Calculated properties

According to PBEsol+D3, beta-cristobalite silicon dioxide [I$\bar{4}$2d] (remark: doubtful: it relaxed to a cell whose proportions differ from the given one's by over 8%) has a volume per atom of 13.0 Å^3/atom. Measurements on SiO2 (P3221) find a volume of 12.54 Å³/atom (diffraction).
According to rVV10, trigonal Mo3 S6 Te2 W1 [P3m1] has a formation energy of -0.68 eV per atom.
According to DFT (PBEsol), In4SbPBi2 [I-4] (+2% biaxial strain in the (001) plane) has a volume per atom of 34.0 Å^3/atom.
According to DFT (PBEsol), W2Re [Cmmm] has a DOS near E$_{F}$ (about ±0.2 eV) of 0.716 states/eV per atom.
At the HSEsol level, tetragonal Ca1 Ni1 Rh1 Si2 [I$\bar{4}$m2] (remark: without LO-TO splitting) shows a top zone-centre optical mode of 409 cm^-1.
According to HSE06 hybrid DFT, tetragonal Ca1 O2 S2 Sr3 [P4/mmm] has a crystal density of 3.744 g/cm3, a nearest-neighbor distance averaged over all atoms of 2.763 angstrom, an a-axis lattice constant of 5.660 angstrom, a c lattice constant of 5.526 angstrom, an O–neighbour distance averaged over the 6 closest atoms of 2.808 angstrom and a S–neighbour distance averaged over the 6 closest atoms of 2.808 angstrom.
According to TM, hexagonal B8 Hf1 V3 [P6/mmm] has a DOS near E$_{F}$ (about ±0.4 eV) of 0.345 states/eV per atom.
According to DFT-LDA, trigonal C1 V2 [P$\bar{3}$m1] has a DOS near E$_{F}$ (about ±0.2 eV) of 0.574 states/eV per atom and a ⟨v$_{F}$⟩ of 2.232 10⁵ m/s.
At the HSE06+D3(BJ) level, rhombohedral Cl1 In1 S1 [R3m] shows a computed minimum direct energy gap of 3.162 eV.
At the vdW-DF3-opt1 level, K2NbAsO6 [Fm-3m] shows a volume per atom of 11.4 Å^3/atom.
At the r2SCAN meta-GGA level, monoclinic vanadium diphosphide (VP$_{2}$) [C2/m] (-1.6% [001] uniaxial strain) shows a frequency of the lowest Γ-point optical mode (negative values denote imaginary frequencies) of 221.3 cm^-1.
At the r2SCAN meta-GGA level, rhombohedral Al3 As1 Ga1 Sb3 [R3m] shows a volume per atom of 27.6 Å^3/atom.